Computed values

PBEsol predicts that Sn4Cu3Au (P2/m, No. 10) has an average volume per atom of 19 Å³/atom.

GFN1-xTB (tight binding) gives Al4Ga3PAs6 (Cm, No. 8) (under biaxial strain of -1% in the (100) plane) an average volume per atom of 22 Å³/atom.

r2SCAN gives In5P4As (Cm, No. 8) an average volume per atom of 26 Å³/atom.

SevenNet-0 (machine-learned potential) predicts that ZrSi3O8 (P-4m2, No. 115) has an average volume per atom of 20 Å³/atom.

PBE gives PtNi3Si4 (Pm) an average volume per atom of 13 Å³/atom.

PBEsol predicts that GaCoCu2 (Fm-3m, No. 225) has an average volume per atom of 12 Å³/atom.

MEAM (force field) gives hcp yttrium (P6_3/mmc, No. 194) (at 3 GPa) an average volume per atom of 31 Å³/atom. As measured, Y (P63/mmc) at ambient pressure has a volume of 33.18 Å³/atom (diffraction).

PET-OMAD-S (machine-learned potential) gives silver chloride (F-43m, No. 216) (+2% [110] uniaxial strain) an average volume per atom of 26 Å³/atom. In experiments on unstrained AgCl (Fm-3m), the volume is 21.33 Å³/atom (diffraction).

rev-vdW-DF2 gives germanium telluride (Cmcm, No. 63) an average volume per atom of 28 Å³/atom. When GeTe (Fm-3m) is measured, the volume is 27.27 Å³/atom (diffraction).

PBEsol predicts that Co6NbW (P4/mmm, No. 123) (under biaxial strain of +1.2% in the (001) plane) has an average volume per atom of 11 Å³/atom.

PBE+D3(BJ) gives ZrSn3Se8 (P-3m1) (-1.5% uniaxial strain along [1-100]) an average volume per atom of 25 Å³/atom.

PET-OMat-S (machine-learned potential) gives KLiSnN2 (P-4m2) an average volume per atom of 18 Å³/atom.

PBE predicts that gamma-magnesium hydride (Pbcn, No. 60) (under biaxial strain of +1% in the (001) plane) has an average volume per atom of 10 Å³/atom. Experiment gives unstrained MgH2 (P42/mnm) a volume of 10.27 Å³/atom (diffraction).

SevenNet-0 (machine-learned potential) gives antiferrodistortive STO an average volume per atom of 12 Å³/atom. Experimentally, SrTiO3 (I4/mcm) has a volume of 11.84 Å³/atom (diffraction).

BLYP gives silica (P6_322, No. 182) (at 8 GPa) an average volume per atom of 14 Å³/atom. When SiO2 (P3121) at ambient pressure is measured, the volume is 12.58 Å³/atom (diffraction).

r2SCAN+SOC predicts that beta-mercury sulfide has an average volume per atom of 26 Å³/atom. Experimentally, it has a volume of 25.05 Å³/atom (diffraction).

GFN1-xTB (tight binding) gives Ga3InO6 (R3, No. 146) (+0.75% [0001] uniaxial strain) an average volume per atom of 11 Å³/atom.

PBEsol gives PbNaI3 (Pm-3m, No. 221) an average volume per atom of 48 Å³/atom.

MACE-MPA-0 (machine-learned potential) predicts that AlGaAs2 (P3m1, No. 156) (P3m1-type order, 33% pairs of dissimilar atoms) has an average volume per atom of 24 Å³/atom.

PBEsol predicts that Al2YScO6 (I-42m, No. 121) has an average volume per atom of 10 Å³/atom.

MACE-MPA-0 (machine-learned potential) predicts that Hg2TeS (R-3m) has an average volume per atom of 26 Å³/atom.

r2SCAN predicts that Ti3Sn (Pm-3m) has an average volume per atom of 18 Å³/atom.

PET-MAD-S 1.6 (machine-learned potential) predicts that NbTaN2 (C2, No. 5) (under biaxial strain of -0.5% in the (010) plane) has an average volume per atom of 11 Å³/atom.

PBE predicts that AsVTe4 (Cmmm) (at 0.5 GPa) has an average volume per atom of 30 Å³/atom.